1. ZrCu2Al5 [I4/mmm]: r²SCAN V/N 15.0 Å3/atom
2. CoMo3Sb4O4F36 [P1]: r2SCAN+rVV10 V/N 13.9 Å3/atom
3. Y4OSe3 [I4/mmm]: r²SCAN V/N 21.9 Å3/atom
4. ScCoPO [P4/nmm]: r²SCAN V/N 12.8 Å3/atom
5. TaMoN [P4/nmm]: r2SCAN+rVV10 V/N 12.3 Å3/atom [experimental value: volume = 12.34 Å³/atom (diffraction)]
6. matlockite-type barium fluoride iodide: r²SCAN V/N 29.4 Å3/atom [experimental value: volume = 28.74 Å³/atom (diffraction)]
7. NaLuTe2 [R-3m]: r2SCAN+rVV10 V/N 30.0 Å3/atom
8. Sr6P3N [R-3]: r²SCAN V/N 31.7 Å3/atom
9. YSiO [P4/nmm]: r²SCAN V/N 17.9 Å3/atom
10. chalcopyrite MgSnAs2: r²SCAN V/N 27.6 Å3/atom
11. TiSn7O8(SO4)8 [P-1]: r2SCANh V/N 13.0 Å3/atom
12. NiRh3 [Pm-3m], no spin: r²SCAN V/N 13.0 Å3/atom
13. YbSn [P4/mmm]: r²SCAN V/N 26.4 Å3/atom [experimental value: volume = 27.06 Å³/atom (diffraction)]
14. Hf12Sn3TcO32 [C2]: r²SCAN V/N 12.1 Å3/atom
15. Th5SiSe5 [C2/m]: r²SCAN V/N 28.6 Å3/atom
16. Sc2GeN [P63/mmc]: GGA-PBEsol V/N 15.0 Å3/atom
17. PrNb2Ir2 [I4/mmm]: r²SCAN V/N 21.0 Å3/atom
18. RuW7S16 [Cm]: HSE06+D3 V/N 16.8 Å3/atom
19. Bi8Cd16Sb7AsO48 [R3]: r2SCANh V/N 13.6 Å3/atom
20. ZnIn2SnO6 [Ibca]: r2SCAN+rVV10 V/N 12.3 Å3/atom
21. melilite-type Ca2ZnGe2O7: r²SCAN V/N 13.6 Å3/atom [experimental value: volume = 13.66 Å³/atom (diffraction)]
22. NiGeSb [P21/c]: r²SCAN V/N 18.0 Å3/atom
23. Sc4NiZn [F-43m]: r²SCAN V/N 19.6 Å3/atom
24. HgH10C6O2 [P21/c]: r2SCAN+rVV10 V/N 9.4 Å3/atom [experimental value: volume = 10.07 Å³/atom (173 K, diffraction)]
25. MnGaF5 [C2/c]: r2SCAN+rVV10 V/N 12.5 Å3/atom
26. Fe2Rh5Ge [Pbam]: r²SCAN V/N 13.6 Å3/atom
27. Cu16Zn8SnGe7S32 [P-42m]: r2SCANh V/N 18.7 Å3/atom
28. Zr4Ni2N [Fd-3m]: GGA-PBEsol V/N 15.7 Å3/atom
29. LaAg [Pnma]: r²SCAN V/N 28.7 Å3/atom [experimental value: LaAg (Pm-3m): volume = 26.58 Å³/atom (diffraction)]
30. TiSeBr [P21/m]: r2SCAN+rVV10 V/N 23.6 Å3/atom
31. ZrNbSb [I4/mmm]: r²SCAN V/N 21.2 Å3/atom
32. cubic Laves phase lanthanum dialuminide: r²SCAN V/N 22.4 Å3/atom